- NbCoBe4 (Cmmm): DFT-r2SCAN largest site-resolved magnetic moment 1.23 Bohr magnetons, Js 0.00 T, modulus of the electron spin polarization P(EF) 0.0 %, energy advantage of parallel spin alignment over the best alternative arrangement -2 meV per magnetic atom
- Nb4GeAs3 (C2): DFT-r2SCAN volume per atom 17.7 Å3/atom
- ScIrGe (Pnma): DFT-r2SCAN G 78 GPa, elastic modulus (E) 202 GPa
- 12R-FeBaO3 (R-3m, no. 166): r²SCAN+U largest site-resolved magnetic moment 3.67 Bohr magnetons, Js 0.45 T, modulus of the electron spin polarization P(EF) 100 %, energy advantage of parallel spin alignment over the best alternative arrangement -18 meV per magnetic atom; vs experiment: FeBaO3 (cubic perovskite, Pm-3m): saturation moment per atom = 0.7 μB (powder, in a saturating field, magnetisation)
- La6LuY2Ir intermetallic (Cmcm, no. 63): DFT-r2SCAN computed band gap 0.00 eV
- platinum iridium fluoride (PtIrF8) (P2, no. 3): DFT-r2SCAN formation energy -1.49 eV/atom
- ThOS (P4/nmm): DFT-r2SCAN G 68 GPa, elastic modulus (E) 177 GPa
- ZnMnO5P (C2/c, no. 15): r²SCAN+U largest site-resolved magnetic moment 3.30 Bohr magnetons, Js 0.00 T, energy advantage of parallel spin alignment over the best alternative arrangement -2 meV per magnetic atom
- mercury zinc fluoride (HgZn2F6) (Pmn21, no. 31): DFT-r2SCAN formation energy -2.24 eV/atom
- thallium gold selenide (TlAu3Se2) (P-3m1, no. 164): HSEsol computed min. direct gap 1.45 eV, ρ_calc 9.89 g/cc, energy relative to the most stable decomposition products 70 meV/atom
- KLi2Be3P3 (P63/mmc), compare: mixture: DFT-PBEsol Eg (PBEsol) 1.27 eV
- niobium vanadium fluoride (NbVF6) (Fm-3m, no. 225): DFT-HSE06 computed min. direct gap 1.85 eV
- PtOF2 (C2/m): r²SCAN+D4 computed band gap 0.00 eV
- CeCoGa5 intermetallic (P4/mmm, no. 123): DFT-r2SCAN K0 93 GPa
- LiMnPd2O6 (C2/m): r²SCAN+U volume per atom 11.4 Å3/atom
- Os4Ti2GeAs (P4/mmm, no. 123): DFT-r2SCAN ρ_calc 14.55 g/cc, cohesive energy 6.32 eV/atom, density of states at the Fermi energy 0.60 per eV per atom
- LiBO2 (lithium metaborate) (P21/c, no. 14): DFT-r2SCAN K0 62 GPa
- ScFe2Co3 intermetallic (P6/mmm, no. 191): DFT-r2SCAN magnetization M 1.60 μB/atom
- rubidium lithium iron oxide (Rb2LiFeO4) (Cmc21, no. 36): r²SCAN+U largest site-resolved magnetic moment 2.34 Bohr magnetons, Js 0.27 T, energy advantage of parallel spin alignment over the best alternative arrangement 1 meV per magnetic atom
- thorium vanadium nitride (Th2VN3) (Immm, no. 71): DFT-r2SCAN ρ_calc 10.41 g/cc, energy relative to the most stable decomposition products -51 meV/atom, cohesive energy 6.84 eV/atom, density of states at the Fermi energy 0.19 per eV per atom
- cesium tungsten chloride (CsW2Cl7) (P42/mmc, no. 131): a study of an altermagnet's splitting in HSE06 (with r²SCAN+U+rVV10's k-mesh correction) average altermagnetic splitting ⟨ΔE⟩ from HSE06 0.031 eV
- rubidium lithium fluoride (RbLi4F5) (F-43m, no. 216): DFT-HSE06 computed band gap 7.55 eV
- MnC2O5 (Fd-3m), double counting: following, kelvin: 600: PBEsol+DMFT at 600 K proportion of states on the magnetic ions at the poorer edge of the DMFT band gap, defined as 0 if the gap is absent or set by a broad band 65 %, mean persistent Mn moment (DMFT) 4.9 Bohr magnetons
- thallium manganese fluoride (Tl2MnF6) (P4/nmm, no. 129): r²SCAN+U formation energy -2.33 eV/atom
- Mg2CN2Cl2 (C2/m, no. 12), no spin: DFT-r2SCAN ρ_calc 2.54 g/cc, cohesive energy 4.59 eV/atom
- rubidium yttrium telluride (RbYTe2) (R-3m, no. 166): DFT-r2SCAN ρ_calc 4.74 g/cc, energy relative to the most stable decomposition products -130 meV/atom, cohesive energy 4.02 eV/atom
- KMnCl3 (P4/mbm): DFT-r2SCAN computed band gap 3.67 eV
- CdNa2GeO4 (Pmn21, no. 31): DFT-r2SCAN ρ_calc 4.24 g/cc, energy relative to the most stable decomposition products 9 meV/atom, cohesive energy 4.07 eV/atom
- KI3 (potassium triiodide) (C2/m, no. 12): DFT-PBE ρ_calc 2.56 g/cc, cohesive energy 1.94 eV/atom
- K4BeP2 (R-3m): DFT-HSE06 computed band gap 1.82 eV
- silver niobium fluoride (AgNbF6) (P42/mcm, no. 132): DFT-r2SCAN formation energy -2.86 eV/atom
- CO2 (carbon dioxide) (Cmce, no. 64): PBE0 volume per atom 18.1 Å3/atom; vs experiment: CO2 (Pa-3): volume = 14.82 Å³/atom (150 K, diffraction)